Computed values

Calculations on monoclinic Mo$_2$NbTi (P2/m) with SevenNet-l3i5 (machine-learned potential) yield a lowest optical phonon at the zone centre (negative if imaginary) of 104.7 cm⁻¹.
With PET-OMAD-S (machine-learned potential), we obtain for monoclinic Al$_5$GaV$_6$ (C2/m) (remark: doubtful: it relaxed to a cell whose proportions differ from the given one's by over 8%) a lowest optical phonon at the zone centre (negative if imaginary) of 124.8 cm⁻¹.
With DFT (r2SCAN), we obtain for tetragonal sodium bismuth sulfide (P4/mmm) a lattice constant a of 4.062 Å, a lattice constant c of 5.523 Å, a density of 5.396 g/cm³ and a mean distance to the nearest neighbour of 2.761 Å.
Calculations on Hf3Ge3N8 (R3) with BLYP yield a mean electron effective mass of 0.34 electron masses.
With PET-MAD-S 1.6 (machine-learned potential), we obtain for monoclinic ReWTe$_4$ (Cm) (remark: doubtful: it includes the strain energy of another functional's geometry) a formation energy of 0.01 eV per atom.
Calculations on rhombohedral NbLi$_2$AsO$_6$ (R3) with DFT (PBEsol) yield a volume of 10.3 Å³ per atom.
With PET-OMat-S (machine-learned potential), we obtain for cubic SnPdNi$_2$ (Fm$\bar{3}$m) (remark: without LO-TO splitting) a highest zone-center phonon frequency of 211 cm⁻¹.
In experiments on unstrained GaAs (F-43m), the highest zone-centre phonon is 269 cm⁻¹ (far-infrared ellipsometry). Calculations on zinc-blende GaAs (F-43m) (-1% biaxial strain in the (110) plane) with PBE+D3 (remark: without LO-TO splitting) yield a highest zone-center phonon frequency of 271 cm⁻¹.
With B3LYP, we obtain for B1 magnesium sulfide (+1% (001) biaxial strain) a calculated band gap of 4.12 eV.
With DFT (PBE), we obtain for Mg3Hg3S5Se (P3m1) (on the lattice of Mg3Pb3S5Se) a density of states within about 0.4 eV of the Fermi level of 0.152 states/eV per atom.
Measurements on Sb2Te3 (R-3m) at ambient pressure find a volume of 31.24 Å³/atom (diffraction). Calculations on beta-antimony(III) telluride (P = 1.5 GPa) with PBE+D3(BJ) yield a volume of 29.4 Å³ per atom.
Measurements on AsS (realgar, P21/c) find an optical gap of 2.4 eV (photoconductivity). With DFT (PBE), we obtain for cubic arsenic monosulfide (Fm$\bar{3}$m) a calculated band gap of 0.00 eV.
Calculations on MgZrRuZn (F-43m) with SevenNet-l3i5 (machine-learned potential) yield a volume of 17.1 Å³ per atom.
With DFT (PBEsol), we obtain for HfZrMo2C4 (C2/m) (-0.8% biaxial strain in the (001) plane) a lattice constant a of 10.43 Å, a lattice constant b of 3.128 Å, a lattice constant c of 5.507 Å, a density of 9.569 g/cm³, a mean distance to the nearest neighbour of 2.189 Å and a shortest distance from Mo to its first shell of neighbours of 2.157 Å.
With SevenNet-0+D3(BJ) (machine-learned potential), we obtain for KLiBi2O6 (R3) a lowest optical phonon at the zone centre (negative if imaginary) of 124.8 cm⁻¹.
Experimentally, NiAl (CsCl type, Pm-3m) at ambient pressure has a = 2.88 Å (298 K). Experimentally, NiAl (Pm-3m) at ambient pressure has a density of 5.86 g/cm³. Calculations on B2 nickel monoaluminide (Pm$\bar{3}$m) (P = 12 GPa) with DFT (r2SCAN) yield a lattice constant a of 2.805 Å, a density of 6.445 g/cm³, a mean distance to the nearest neighbour of 2.429 Å, a shortest distance from Ni to its first shell of neighbours of 2.429 Å, a longest distance from Ni to its first shell of neighbours of 2.429 Å and a change in volume of -5.793 %.
Calculations on YSe (Fm-3m) (on the lattice of YTe) with DFT (PBEsol) (remark: without LO-TO splitting) yield a highest zone-center phonon frequency of 134 cm⁻¹.
Calculations on rhombohedral AsSb$_3$Se$_2$Te$_4$ (R3m) with MACE-MPA-0+D3(BJ) (machine-learned potential) yield a lowest optical phonon at the zone centre (negative if imaginary) of 25.71 cm⁻¹.
Calculations on rhombohedral magnesium germanium nitride (R3m) with PBE+D3(BJ) (remark: doubtful: it includes the strain energy of another functional's geometry) yield a formation energy of -0.48 eV per atom.
Calculations on tetragonal sodium lanthanum titanate (I$\bar{4}$2m) (+1.2% (001) biaxial strain) with SevenNet-0 (machine-learned potential) yield an energy relative to the unstrained cell of 2.898 meV/atom and a mean in-plane stress, positive in tension of 3.264 GPa.
With DFT (PBEsol), we obtain for FeMg3S8 (R-3) a volume of 16.8 Å³ per atom.
Calculations on tetragonal BTO (P4mm) (+0.8% (100) biaxial strain) with PET-OMAD-S (machine-learned potential) yield a lowest optical phonon at the zone centre (negative if imaginary) of -160.8 cm⁻¹.
Calculations on trigonal CrZrHfN$_3$ (P3m1) (uniaxial [1$\bar{1}$00] strain of +1.5%, laterally clamped) with hybrid DFT (HSE06) yield a calculated band gap of 0.00 eV.
Calculations on cubic WBaO$_3$ (Pm$\bar{3}$m) with MS2 yield a density of states within about 0.2 eV of the Fermi level of 0.336 states/eV per atom.
With PBE+U, we obtain for tetragonal NiAg$_3$O$_3$ (P4$_2$/mnm) a calculated gap between filled and empty bands at the mesh's k-points, which can be wider than the band gap (0 if under 0.1 eV) of 0.00 eV.
Calculations on tetragonal AlZn$_2$V (P4/mmm) (-3% (100) biaxial strain) with DFT (PBEsol) yield a calculated band gap of 0.00 eV.
With DFT (LDA), we obtain for hexagonal Sn$_2$Au$_3$Co$_3$ (P$\bar{6}$m2) a net magnetic moment of 0.28 μB per atom.
With vdW-DF-cx, we obtain for Ba2GeO4 (Pnma) (remark: doubtful: it includes the strain energy of another functional's geometry) a formation energy of -2.78 eV per atom.
With DFT (PBEsol), we obtain for rhombohedral CoRuSi$_4$ (R$\bar{3}$m) (P = 8 GPa) a volume of 13.1 Å³ per atom.
With DFT (LDA), we obtain for rhombohedral ordered GaP$_{0.5}$Sb$_{0.5}$ (R3m) a density of states within about 0.2 eV of the Fermi level of 0.047 states/eV per atom.
Calculations on cubic SrRuO3 (Pm-3m) with SevenNet-l3i5 (machine-learned potential) (remark: not the ground state) yield an energy relative to the C2/m structure of 2.91 meV/atom.
With DFT (PBEsol), we obtain for tetragonal Sn$_2$Pd$_2$Eu (P4/nmm) (+0.75% (100) biaxial strain) a calculated band gap of 0.00 eV.